When WTi3Si3Ge [Pm] is calculated with r2SCAN meta-GGA, the unit-cell edge length a is 4.893 Å, the lattice parameter b is 3.018 Å, the cell parameter along the c axis is 8.146 Å and the lattice parameter β (conventional cell) is 90.16 °.
When the point defect Co(Al) in ordered Sc0.25Ga0.5Al0.25N [P-42m] (sublattice concentration 1/4) is calculated with GGA-PBE, the unit-cell edge length a is 4.609 Å, the cell parameter along the c axis is 4.594 Å, the mean distance between the dopant and its 4 nearest neighbours is 1.962 Å and the volume change per atom is 0.236 %.
When the point defect Cl(S) (next to 3 Mo) in TiMoS4 [P-6m2] (x_Cl = 25%) is calculated with r2SCAN+D3(BJ), the unit-cell edge length a is 3.243 Å, the cell parameter along the c axis is 12.28 Å, the mean distance between the dopant and its 3 nearest neighbours is 2.559 Å and the volume change per atom is 1.162 %.
We ran GGA-PBE on the point defect Zr(Ta) in ferroelectric lithium tantalate [R3c] (sublattice concentration 1/8) and found that its unit-cell edge length a is 5.209 Å, its cell parameter along the c axis is 14.02 Å, its mean distance between the dopant and its 6 nearest neighbours is 2.096 Å and its volume change per atom is 1.306 %.
We ran GGA-PBE on Co substituting for Mn in MnFeNi2 [P4/mmm] (12.5% Co) and found that its unit-cell edge length a is 3.624 Å, its cell parameter along the c axis is 3.528 Å, its mean distance between the dopant and its 12 nearest neighbours is 2.503 Å and its volume change per atom is 1.504 %.
We ran GGA-PBE on Al3Ni2 [R-3m] and found that its unit-cell edge length a is 2.774 Å and its cell parameter along the c axis is 30.95 Å.
When Pt5AgCu3Al3 [P2/m] is calculated with GGA-PBEsol, the unit-cell edge length a is 5.573 Å, the lattice parameter b is 3.563 Å and the cell parameter along the c axis is 8.745 Å.
We ran GGA-PBEsol on the point defect Nb(Ti) (6-fold site) in sodium bismuth titanate [R3] (x_Nb = 25%) and found that its unit-cell edge length a is 5.491 Å, its cell parameter along the c axis is 13.52 Å, its mean distance between the dopant and its 6 nearest neighbours is 1.994 Å and its volume change per atom is 1.251 %.
We ran r2SCAN meta-GGA on P substituting for C in TaHf5CN5 [P3m1] (1 in 4) and found that its unit-cell edge length a is 3.227 Å, its mean distance between the dopant and its 6 nearest neighbours is 2.408 Å and its volume change per atom is 1.859 %.
We ran PBE+D3(BJ) on antimony selenide [Pnma] and found that its unit-cell edge length a is 11.69 Å, its lattice parameter b is 3.992 Å, its cell parameter along the c axis is 11.33 Å, its theoretical density is 6.036 g/cm^3, its average nearest-neighbour interatomic distance is 2.688 Å and its average interlayer spacing is 5.846 Å. As measured, it has a = 11.68 Å (300 K, on the paper's own axes) and a density of 5.8 g/cm³ (orthorhombic).
When V3RuCo2Si3 [Imm2] is calculated with GGA-PBEsol, the unit-cell edge length a is 3.865 Å, the lattice parameter b is 11.92 Å, the cell parameter along the c axis is 5.414 Å, the theoretical density is 6.074 g/cm^3, the average nearest-neighbour interatomic distance is 2.334 Å and the shortest nearest-neighbor distance is 2.311 Å.
When O3-NaTiO2 [R-3m] is calculated with GGA-PBE, the unit-cell edge length a is 2.995 Å, the cell parameter along the c axis is 16.67 Å, the theoretical density is 3.955 g/cm^3, the average nearest-neighbour interatomic distance is 2.153 Å and the shortest nearest-neighbor distance is 2.080 Å. In experiments on it, a = 3.045, c = 16.262 Å (295 K, powder diffraction).
We ran GGA-PBEsol on CaLi2 [I4/mmm] and found that its unit-cell edge length a is 3.788 Å, its cell parameter along the c axis is 11.34 Å, its theoretical density is 1.102 g/cm^3, its average nearest-neighbour interatomic distance is 3.145 Å and its shortest nearest-neighbor distance is 2.996 Å.
When ZrTi2N3 [P-3m1] is calculated with GGA-PBEsol, the unit-cell edge length a is 3.060 Å and the cell parameter along the c axis is 7.492 Å.
We ran GGA-PBEsol on ordered KTa0.5Nb0.5O3 [P4/mmm] and found that its unit-cell edge length a is 3.988 Å and its cell parameter along the c axis is 7.977 Å.
We ran r2SCAN meta-GGA on In3NPAs [P3m1] and found that its unit-cell edge length a is 4.004 Å and its cell parameter along the c axis is 9.942 Å.
When the point defect N(O) (site 2 of 2) in ordered Ba0.5Ca0.5WO4 [C2] (sublattice concentration 1/16) is calculated with GGA-PBE, the unit-cell edge length a is 7.767 Å, the lattice parameter b is 12.27 Å, the cell parameter along the c axis is 5.480 Å, the average distance from the dopant site to its nearest neighbor is 1.866 Å and the volume change per atom is 0.937 %.
When omeiite (OsAs2) [Pnnm] is calculated with r2SCAN meta-GGA, the unit-cell edge length a is 5.421 Å, the lattice parameter b is 6.208 Å and the cell parameter along the c axis is 3.041 Å. As measured, it has a = 5.412, b = 6.19, c = 3.013 Å (diffraction, on the paper's own axes).
We ran GGA-PBE on the point defect Ti(In) in YInN2 [P4/mmm] (sublattice concentration 1/8) and found that its unit-cell edge length a is 3.426 Å, its cell parameter along the c axis is 4.788 Å, its mean distance between the dopant and its 6 nearest neighbours is 2.265 Å and its volume change per atom is 0.067 %.
When Al substituting for Ge in Li4GeS3O [Cmc21] (1 in 4) is calculated with GGA-PBE, the unit-cell edge length a is 9.622 Å, the lattice parameter b is 8.810 Å, the cell parameter along the c axis is 6.961 Å, the average distance from the dopant site to its nearest neighbor is 1.779 Å and the volume change per atom is -0.712 %.
We ran GGA-PBE on tetragonal strontium zirconate [I4/mcm] and found that its unit-cell edge length a is 5.810 Å, its cell parameter along the c axis is 8.396 Å, its theoretical density is 5.317 g/cm^3, its average nearest-neighbour interatomic distance is 2.208 Å and its average distance between Zr and its 6 nearest neighbours is 2.105 Å. In the lab, SrZrO3 (I4/mcm) shows a = 5.85, c = 8.295 Å (tetragonal, high-temperature form, above 900 C) and a density of 5.3 g/cm³ (tetragonal perovskite, 1173 K, theoretical density).
We ran PBE+D3(BJ) on ordered In0.5Ga0.5S0.5Se0.5 [R3m] and found that its unit-cell edge length a is 3.805 Å, its cell parameter along the c axis is 24.12 Å, its theoretical density is 4.867 g/cm^3, its average nearest-neighbour interatomic distance is 2.512 Å and its average interlayer spacing is 8.041 Å.
When HgSiN2 [R3m] is calculated with GGA-PBEsol, the unit-cell edge length a is 3.116 Å and the cell parameter along the c axis is 17.61 Å.
We ran GGA-PBE on TeSe2 [P43212] and found that its unit-cell edge length a is 6.522 Å and its cell parameter along the c axis is 9.184 Å.
When the point defect Au(Cu) in AlCu [P63/mmc] (x_Au = 5.56%) is calculated with r2SCAN meta-GGA, the unit-cell edge length a is 2.754 Å, the cell parameter along the c axis is 8.167 Å, the mean distance between the dopant and its 12 nearest neighbours is 2.724 Å and the volume change per atom is 1.579 %.
When ordered InP0.5As0.5 [P3m1] is calculated with GGA-PBE, the unit-cell edge length a is 4.277 Å and the cell parameter along the c axis is 7.038 Å.
When ordered AlP0.25As0.375Sb0.375 [P3m1] is calculated with GGA-PBE, the unit-cell edge length a is 4.133 Å and the cell parameter along the c axis is 27.27 Å.
When SnCuO2 [P4mm] is calculated with PBE+D3(BJ), the unit-cell edge length a is 3.858 Å, the cell parameter along the c axis is 4.044 Å, the theoretical density is 5.909 g/cm^3, the average nearest-neighbour interatomic distance is 2.035 Å and the average interlayer spacing is 4.044 Å.
We ran GGA-PBEsol on the point defect In(Si) in ordered Ge0.75Si0.25 [Pmn21] (sublattice concentration 1/8) and found that its unit-cell edge length a is 3.968 Å, its lattice parameter b is 6.572 Å, its cell parameter along the c axis is 6.858 Å, its mean distance between the dopant and its 4 nearest neighbours is 2.567 Å and its volume change per atom is 1.772 %.
When Sr2TiRuO6 [P4/mmm] is calculated with r2SCAN meta-GGA, the unit-cell edge length a is 5.572 Å and the cell parameter along the c axis is 3.867 Å.
When VBGe2 [P3m1] is calculated with GGA-PBEsol, the unit-cell edge length a is 3.584 Å, the cell parameter along the c axis is 5.306 Å, the theoretical density is 5.823 g/cm^3, the average nearest-neighbour interatomic distance is 2.214 Å and the shortest nearest-neighbor distance is 2.149 Å.
When ordered W0.5Mo0.5Se2 [P-6m2] (+2.4% biaxial strain in the (0001) plane) is calculated with PBE+D3(BJ), the unit-cell edge length a is 3.358 Å and the cell parameter along the c axis is 12.65 Å.